FeCoPt4Ni2 (space group Pmmm) (1 + 1 superlattice) was studied in PBEsol, where its mean atomic volume equals 13.0 Å3/atom. Within PBE, La<sub>4</sub>SbBi<sub>3</sub> (space group Pm-3m, No. 221) is found to have a mean atomic volume of 36.4 Å3/atom. Zn4TeSeS2 (space group P-4m2) (3 + 3 superlattice) was studied in Stillinger-Weber (force field), where its mean atomic volume equals 23.0 Å3/atom. Ag<sub>3</sub>Au<sub>3</sub>InSn (space group P3m1, No. 156) (2/2 superlattice) was studied in PET-OMAD-S (machine-learned potential), where its mean atomic volume equals 18.1 Å3/atom. Within revPBE+D3(BJ), SnPbGe2P2As2 (space group Cm) (1 + 1 superlattice) is found to have a mean atomic volume of 20.9 Å3/atom. Within PBE, CoNiAgCuSn<sub>4</sub> (space group Pm, No. 6) (2/2 superlattice) is found to have a mean atomic volume of 19.8 Å3/atom. Within revTPSS, LiBiS<sub>2</sub> (space group P4/mmm, No. 123) is found to have a mean atomic volume of 21.4 Å3/atom. Within SevenNet-0 (machine-learned potential), CrSiMo2N4 (space group P-6m2) (1 + 1 superlattice) is found to have a mean atomic volume of 9.4 Å3/atom. Zr<sub>2</sub>CN (space group C2/m, No. 12) was studied in r2SCAN, where its mean atomic volume equals 12.6 Å3/atom. Within MACE-MPA-0 (machine-learned potential), Sr<sub>2</sub>HfTaO<sub>6</sub> (space group P4/mmm, No. 123) (1/1 superlattice) is found to have a mean atomic volume of 13.8 Å3/atom. Experimentally, Ni (Fm-3m) has a volume of 10.94 Å³/atom (293 K, diffraction). Within PBE, Ni (space group Fm-3m, No. 225) is found to have a mean atomic volume of 10.9 Å3/atom. Within PBE+D3, Sr6SnGeO2 (space group P4/mmm) (1 + 1 superlattice) is found to have a mean atomic volume of 26.7 Å3/atom. Within PBE, Al2SbAs (space group P-4m2) (1 + 1 superlattice) is found to have a mean atomic volume of 26.7 Å3/atom. Within CHGNet 0.3.0 (machine-learned potential), V<sub>2</sub>TaNbO<sub>8</sub> (space group P-4m2, No. 115) (1/1 superlattice) is found to have a mean atomic volume of 12.8 Å3/atom. Sc<sub>4</sub>AlGaN<sub>6</sub> (space group Pmmn, No. 59) (2/2 superlattice) was studied in PET-MAD-S 1.6+D3(BJ) (machine-learned potential), where its mean atomic volume equals 10.4 Å3/atom. Within MEAM (force field), FeCo<sub>2</sub>Ni (space group P4/mmm, No. 123) is found to have a mean atomic volume of 11.2 Å3/atom. Within PBEsol, SnPb (space group P4/mmm, No. 123) (1/1 superlattice) is found to have a mean atomic volume of 28.3 Å3/atom. MnCo<sub>2</sub>Ni (space group P3m1, No. 156) was studied in PBEsol, where its mean atomic volume equals 10.2 Å3/atom. As measured, GaAs (F-43m) has a volume of 22.59 Å³/atom (diffraction). Within PBEsol, wurtzite GaAs (space group P63mc) is found to have a mean atomic volume of 22.7 Å3/atom. Cs<sub>2</sub>SnGeBr<sub>6</sub> (space group P4/mmm, No. 123) (2/2 superlattice) was studied in PET-MAD-S 1.6 (machine-learned potential), where its mean atomic volume equals 36.8 Å3/atom. BiSb (space group P2<sub>1</sub>/m, No. 11) (4/4 superlattice) was studied in PBE, where its mean atomic volume equals 34.5 Å3/atom. Within PET-OMat-S (machine-learned potential), TaTiCN (space group P3m1, No. 156) is found to have a mean atomic volume of 11.0 Å3/atom. Within MACE-MPA-0 (machine-learned potential), HfZr2MoC4 (space group Cm) is found to have a mean atomic volume of 12.9 Å3/atom. Within revPBE, TiNbRu<sub>2</sub>Al<sub>4</sub> (space group P-4m2, No. 115) is found to have a mean atomic volume of 15.3 Å3/atom.